hexagonal NaNbO2 [P6_3/mmc, #194]
functional: r2SCAN
shear modulus G: 112 GPa
tensile modulus: 273 GPa

tetragonal Ti2Nb3Cu2 [I4/mmm, #139]
functional: r2SCAN
shear modulus G: 41 GPa
tensile modulus: 112 GPa

RbAg2Au3 [Cmmm]
functional: r2SCAN
shear modulus G: 26 GPa
tensile modulus: 70 GPa

orthorhombic Ti2Fe7Al2Si [Immm, #71]
functional: r2SCAN
shear modulus G: 135 GPa
tensile modulus: 325 GPa

hexagonal Ni2SbAs [P-6m2, #187]
functional: r2SCAN+rVV10
shear modulus G: 52 GPa
tensile modulus: 139 GPa

cubic Zr6NbN8 [Fm-3m, #225]
functional: PBEsol
shear modulus G: 165 GPa
tensile modulus: 403 GPa

orthorhombic RaAg [Cmcm, #63]
functional: r2SCAN
shear modulus G: 11 GPa
tensile modulus: 28 GPa

monoclinic LiAgCdSnSe2S2 [C2, #5]
functional: r2SCAN
shear modulus G: 14 GPa
tensile modulus: 39 GPa

AlP [P63mc]
functional: r2SCAN+rVV10
shear modulus G: 50 GPa
tensile modulus: 128 GPa

trigonal KSn2SbSe6 [P-31m, #162]
functional: r2SCAN
shear modulus G: 11 GPa
tensile modulus: 28 GPa

triclinic Mg5Al6O14 [P-1, #2]
functional: r2SCAN
shear modulus G: 113 GPa
tensile modulus: 282 GPa

rhombohedral WB2 [R-3m, #166]
functional: r2SCAN
shear modulus G: 241 GPa
tensile modulus: 583 GPa

B2 ZrCo [Pm-3m]
functional: r2SCAN
shear modulus G: 67 GPa
tensile modulus: 173 GPa
experimental value: shear modulus = 49.2 GPa (polycrystal, 296 K, ultrasonic), Young's modulus = 132 GPa (polycrystal, 296 K, ultrasonic)

TaW2GeSi5 [I4mm]
functional: r2SCAN
shear modulus G: 179 GPa
tensile modulus: 419 GPa

tetragonal Ag6GeO4(SO4) [I4_1/amd, #141]
functional: r2SCAN
shear modulus G: 21 GPa
tensile modulus: 59 GPa

rhombohedral KTlSc4Te8 [R3m, #160]
functional: PBEsol
shear modulus G: 12 GPa
tensile modulus: 32 GPa

full-Heusler Fe2TaAl [Fm-3m]
functional: r2SCAN
shear modulus G: 162 GPa
tensile modulus: 397 GPa

Ga3OCl5 [P-1]
functional: r2SCAN+rVV10
shear modulus G: 5 GPa
tensile modulus: 13 GPa

trigonal CsHo2Te3 [P-3m1, #164]
functional: r2SCAN
shear modulus G: 22 GPa
tensile modulus: 55 GPa

orthorhombic Sn16O31 [Fmm2, #42]
functional: r2SCAN
shear modulus G: 86 GPa
tensile modulus: 222 GPa

rhombohedral Ti8C5 [R-3m, #166]
functional: r2SCAN
shear modulus G: 123 GPa
tensile modulus: 301 GPa

hexagonal Hf3Ti2B8N [P-6m2, #187]
functional: r2SCAN
shear modulus G: 239 GPa
tensile modulus: 547 GPa

tetragonal BeB2O4 [I-4, #82]
functional: r2SCAN
shear modulus G: 172 GPa
tensile modulus: 412 GPa

β-Li3TaO4
functional: r2SCAN
shear modulus G: 65 GPa
tensile modulus: 161 GPa